Calculated properties

crystal, symmetry, functional, remark, result, experiment
ThHfN2H2, "I-42d, no. 122", r2SCANh, -, theoretical direct gap E_g^dir 3.34 eV; density 9.99 g/cm3; signed distance to the hull of all other phases (positive above) 55 meV per atom, -
ordered YMg0.5Cd0.5, "Fm-3m, no. 225", r2SCAN, -, net spin moment 0.07 μB/atom, -
AlB3O6, C2/c, PBE, -, density 2.06 g/cm3; signed distance to the hull of all other phases (positive above) 19 meV per atom; cohesive energy (E_coh) 6.61 eV per atom, -
KCr3O8, C2/m, PBE, -, net spin moment 0.00 μB/atom, -
BaCuAuO4, "C2/m, no. 12", r2SCAN, -, theoretical band gap 0.83 eV, -
MnF2, "Pnma, no. 62", r2SCAN+U+rVV10, -, maximum atomic magnetic moment μ_max 4.24 μ_B; μ_0M_s 0.00 T; energy advantage of parallel spin alignment over the best alternative arrangement -10 meV per magnetic atom, "MnF2 (rutile, P42/mnm): ordered moment = 5 μB (for Mn)"
PbSiO3, "R3m, no. 160", r2SCAN, -, net spin moment 0.00 μB/atom, -
GdZnSbO, "P4/nmm, no. 129", r2SCAN, -, density 7.53 g/cm3; signed distance to the hull of all other phases (positive above) -11 meV per atom; cohesive energy (E_coh) 4.56 eV per atom, -
Al2Te2Se, "Imm2, no. 44", HSEsol, -, V/N 29.4 A^3/atom, -
RbTl3S4, "P4/mcc, no. 124", r2SCAN+rVV10, -, shear elastic modulus 16 GPa; Young's modulus (Y) 40 GPa, -
LiNdS2, P4/mmm, r2SCAN, 4f moments left out, net spin moment 0.00 μB/atom, -
beta-Ti3Au, Pm-3n, r2SCAN, the magnetic order is undecided, net spin moment 0.00 μB/atom, -
Nb6SbTe, Pm-3, r2SCAN, -, formation energy from the elements -0.31 eV per atom, -
CsPb2Br5, "P4/mbm, no. 127", HSE06, -, theoretical band gap 3.83 eV, "CsPb2Br5 (tetragonal, I4/mcm): optical gap = 3.26 eV (powder, UV-visible absorption spectroscopy)"
Bi2ZnTe4, "R3m, no. 160", r2SCAN+rVV10, -, density 6.99 g/cm3; signed distance to the hull of all other phases (positive above) 57 meV per atom; cohesive energy (E_coh) 2.69 eV per atom, -
Ba3In2O4S2, "Amm2, no. 38", r2SCAN+rVV10, -, formation energy from the elements -2.13 eV per atom, -